Calculated properties

crystal; symmetry; case; experiment; functional; remark; result
Ti2MoNi; #225; -; -; PBEsol; -; ΔH_f -0.30 eV per atom
Ti2Cd; #139; fixed Ti2Ir cell; -; r2SCAN; -; "mean nearest-neighbour distance 2.677 Å; average Cd-site bond length (8 nearest neighbors) 2.739 Å"
CaAuPdGe2; #119; -; -; r2SCAN; without LO-TO splitting; top zone-centre optical mode 237 cm^-1
Ca4Cu3AuGa2; #8; ε_biax = +2% in the (001) plane; -; rev-vdW-DF2; -; DOS within ~0.2 eV of E_F 0.532 states/eV per atom
MnTl12; Im-3; -; -; r2SCAN; -; net magnetic moment μ 0.33 μB per atom
GePtO4; P2/m; -; -; DD-r2SCANH; doubtful: the step to a band edge, which was taken from another method's bands, may not hold here; calculated direct band gap 1.167 eV
TaNiGa; F-43m; -1% biaxial strain in the (001) plane; -; PET-OMat-S (machine-learned potential); -; minimum optical phonon frequency ω_min at the Γ point (imaginary modes negative) 193.3 cm^-1
ZrO2; P42/nmc; -2% uniaxial strain along [001]; unstrained ZrO2 (P42/nmc): volume = 11.16 Å³/atom (diffraction); PBEsol; -; average volume per atom 10.9 A^3/atom
Pd9Cd2In; #164; -; -; r2SCAN; -; average volume per atom 15.9 A^3/atom
Pd6FeCoAg4; #139; -; -; WC; not the ground state; "DOS within ~0.4 eV of E_F 0.691 states/eV per atom; degree of spin polarisation around E_F -43.20 %; max. atomic spin moment m_s 3.160 μ_B"
fluorite-type CoSi2; -; uniaxial strain ε = -1% along [111]; unstrained CoSi2 (Fm-3m): volume = 12.87 Å³/atom (diffraction); CHGNet 0.3.0 (machine-learned potential); -; average volume per atom 12.8 A^3/atom
HfTi2; #191; -; -; vdW-DF3-opt2; -; "DOS within ~0.2 eV of E_F 0.904 states/eV per atom; average Fermi velocity 2.677 10⁵ m/s"